Calculated properties

GGA-PBEsol predicts that a slab cut parallel to the (110) plane of PtNi (around 8 Å thick, {100} surface in the parent cubic setting, substitutional Sn on the outermost Pt sites) has a work function of 4.34 eV.
DFT-LDA predicts that the (100) surface of FeB-type titanium monosilicide in Pnma, #62 (film thickness 9.7 Å) has a work function of 2.90 eV.
GGA-PBEsol predicts that the (100) surface of orthorhombic HgMg2 in Pnma, #62 (film thickness 12.2 Å) has a work function of 3.64 eV.
GGA-PBEsol predicts that the (100) surface of rammelsbergite (NiAs2) in Pnnm (7.0 Å film) has a work function of 4.86 eV.
GGA-PBE gives the (010) surface of monoclinic copper indium telluride in C2/m, #12 (film thickness 6.2 Å) a work function of 4.48 eV.
GGA-PBE predicts that the (001) surface of monoclinic MnMg2B6 in C2/m, #12 (film thickness 6.2 Å) has a work function of 3.84 eV.
vdW-DF-C09 gives a sheet of MnGaAlSe4 in R3m (2 layers) (remark: doubtful) a work function of 3.63 eV.
GGA-PBE predicts that the (101) surface of LaMn2Si2 in I4/mmm (7.5 Å film) has a work function of 4.36 eV.
rev-vdW-DF2 predicts that the (10-11) surface of trigonal silicon dicarbide in P-3m1, #164 (film thickness 11.9 Å) has a work function of 4.64 eV.
r²SCAN predicts that the (11-20) surface of Ag2Al5 in R-3m (5.7 Å film) has a work function of 4.22 eV.
LDA+SOC gives the (110) surface of tungsten (film thickness 4.5 Å) a work function of 4.86 eV. In the lab, the (110) surface of W (Im-3m) shows a work function of 5.3 eV (single crystal, (110) face, Richardson work function, from slope of Richardson plot, thermionic emission).
DFT-LDA predicts that the (100) surface of gamma-Ni3Mo (film thickness 4.1 Å) has a work function of 5.34 eV.
revPBE predicts that the (111) surface of B32 ZnLi (film thickness 7.1 Å) has a work function of 2.25 eV.
GGA-PBE predicts that the (10-10) surface of trigonal InTi2N3 in P-3m1, #164 (film thickness 8.0 Å) has a work function of 3.64 eV.
GGA-PBEsol predicts that the (110) surface of PtSn4 in Ccce (11.2 Å film) has a work function of 4.18 eV. Experimentally, PtSn4 (orthorhombic PtSn4, Ccce) has a work function of 4.7 eV (film, (010) face, photoemission secondary electron cut-off).
PBE+D3(BJ) predicts that the (100) surface of tetragonal CuLaSbO in P4/nmm, #129 (film thickness 8.2 Å) has a work function of 2.90 eV.
r²SCAN predicts that the (11-20) surface of hexagonal FeNi in P-6m2, #187 (film thickness 6.2 Å) has a work function of 4.16 eV.
rev-vdW-DF2 gives the (001) surface of ε-FeSi in P213 (4.4 Å film) (remark: doubtful) a work function of 4.88 eV.
GGA-PBEsol predicts that the (100) surface of tetragonal InNiAg in I4mm, #107 (film thickness 4.7 Å) has a work function of 4.38 eV.
GGA-PBEsol predicts that the (100) surface of orthorhombic NbScSi2 in Pmn21, #31 (film thickness 7.3 Å) has a work function of 3.91 eV.
PW91 gives the (11-20) surface of hexagonal NbTaC2 in P-6m2, #187 (film thickness 9.3 Å) a work function of 4.20 eV.
rev-vdW-DF2 predicts that the (110) surface of cubic TiTa in Pm-3m, #221 (film thickness 6.9 Å) has a work function of 4.91 eV.
PBE+D3(BJ) predicts that a 2D form of rhombohedral Ta2SSe3 in R3m, #160 (2 layers thick) has a work function of 5.54 eV.
GGA-PBEsol predicts that the (001) surface of orthorhombic Mo2WSi6 in Immm, #71 (film thickness 4.8 Å) has a work function of 4.82 eV.
DFT-LDA gives the (001) surface of tetragonal WSi2 in I4/mmm (7.8 Å film) a work function of 4.70 eV. Experimentally, WSi2 (I4/mmm) has a work function of 4.62 eV.
GGA-PBE gives a 2D form of B4C2TeSe (remark: doubtful) a work function of 2.99 eV.
GGA-PBE predicts that a slab cut parallel to the (010) plane of gallium (≈12 Å thick, Ga → As substitution at the outermost Ga sites) has a work function of 4.62 eV.
GGA-PBE gives the (010) surface of orthorhombic Al2CuCo in Cmmm, #65 (film thickness 5.6 Å) a work function of 4.33 eV.
GGA-PBEsol gives the (110) surface of monoclinic Ni4CoFe5 in P2/m, #10 (film thickness 6.4 Å) a work function of 4.62 eV.
revPBE gives the (100) surface of ZrTiCoSi2 in I-4m2 (7.5 Å film) a work function of 3.62 eV.
vdW-DF-C09 gives the (001) surface of monoclinic MoFeSi2 in P21, #4 (film thickness 4.7 Å) a work function of 3.87 eV.
revPBE gives the (110) surface of orthorhombic PdPtFe2 in Pmmm, #47 (film thickness 8.7 Å) a work function of 4.73 eV.